At the r2SCAN level, Mg4GaSn5 (P4/mmm) shows a calculated bandgap of 0.0 eV. At the GW (G0W0 from r2SCAN) level, zinc-blende AlAs (F-43m) shows a calculated bandgap of 2.5 eV. As measured, AlAs (F-43m) has a band gap of 2.1 eV (zinc blende, photoresponse of surface barrier contact). At the r2SCAN level, intermetallic TiMnPt<sub>6</sub> (P6<sub>3</sub>/mmc) shows a calculated bandgap of 0.0 eV. At the HSE06 level, the potassium zirconium telluride KZrTe<sub>2</sub> (R3m) shows a calculated bandgap of 0.0 eV. According to HSE06, K2ReI6 (P21/c) has a calculated bandgap of 2.3 eV. According to HSE06, RbInHfF6 (P-31c) has a calculated bandgap of 3.3 eV. According to r2SCAN+rVV10, C13H13FO4 (P21) has a calculated bandgap of 4.5 eV. According to HSE06, K<sub>2</sub>SeCl<sub>8</sub> (C2/m) has a calculated bandgap of 2.8 eV. According to r2SCAN+U, NaLi<sub>3</sub>NiTeO<sub>6</sub> (C2) has a calculated bandgap of 3.3 eV. At the HSE06 level, the titanium sulfide TiS<sub>2</sub> (P6<sub>3</sub>mc) shows a calculated bandgap of 0.7 eV. Experimentally, TiS2 (C6, P-3m1) has an optical gap of 0.7 eV (298 K, Ti1+xS2, x near 0). According to HSE06, LaZnInSe3 (Pnma) has a calculated bandgap of 1.6 eV. According to HSE06, the potassium yttrium tin sulfide K<sub>2</sub>Y<sub>4</sub>Sn<sub>2</sub>S<sub>11</sub> (P4/ncc) has a calculated bandgap of 2.4 eV. According to HSE06, Sn2GeF6 (P-1) has a calculated bandgap of 4.3 eV. At the HSE06 level, the platinum indium fluoride PtInF<sub>6</sub> (C2/m) shows a calculated bandgap of 2.8 eV. According to r2SCAN+rVV10, NbIBrCl2 (Immm, orthorhombic) has a calculated bandgap of 1.2 eV. At the HSE06 level, the sodium indium technetium oxide Na<sub>3</sub>In<sub>3</sub>TcO<sub>8</sub> (R-3m) shows a calculated bandgap of 2.9 eV. According to HSE06, TmBO3 (C2/c) (remark: 4f levels left out) has a calculated bandgap of 7.5 eV. According to HSE06, C<sub>18</sub>H<sub>16</sub>Cl<sub>4</sub>N<sub>2</sub>O<sub>2</sub> (P-1) has a calculated bandgap of 2.5 eV. According to r2SCAN, intermetallic Mg<sub>3</sub>InAl (Pnma) has a calculated bandgap of 0.0 eV. According to r2SCAN, intermetallic Nb<sub>2</sub>Mn<sub>3</sub>Pd (Ama2) has a calculated bandgap of 0.0 eV. According to HSE06, LiEuBr4 (I41/a) has a calculated bandgap of 0.6 eV. At the HSE06 level, Ag<sub>5</sub>VO<sub>4</sub>F<sub>2</sub> (Amm2) shows a calculated bandgap of 2.0 eV. According to r2SCAN, the strontium titanium iridium oxide Sr<sub>2</sub>TiIrO<sub>6</sub> (Fm-3m) has a calculated bandgap of 0.0 eV. At the r2SCAN level, the lanthanum cobalt germanide LaCo<sub>2</sub>Ge<sub>2</sub> (I4/mmm) shows a calculated bandgap of 0.0 eV. According to HSE06, the barium strontium neptunium sulfide Ba<sub>2</sub>SrNpS<sub>6</sub> (P2<sub>1</sub>/c) has a calculated bandgap of 1.7 eV. At the r2SCAN level, Ba6RhPd2Pt (R3) shows a calculated bandgap of 0.0 eV. According to HSE06, Mn<sub>3</sub>Sb<sub>2</sub>O<sub>4</sub>I<sub>4</sub> (Cmce) has a calculated bandgap of 2.9 eV. At the r2SCAN+rVV10 level, C10H10CuN6O6 (P-1) shows a calculated bandgap of 1.7 eV. At the HSE06 level, Cu(IO<sub>3</sub>)<sub>2</sub> (P2<sub>1</sub>) shows a calculated bandgap of 3.7 eV. At the HSE06 level, the lanthanum gold gallium germanide LaAu<sub>2</sub>GaGe (P4/nmm) shows a calculated bandgap of 0.0 eV. According to HSE06, C38H18O12S2 (P-1) has a calculated bandgap of 2.4 eV. At the HSE06 level, Sc2Rh3O8 (C2/m) shows a calculated bandgap of 0.2 eV.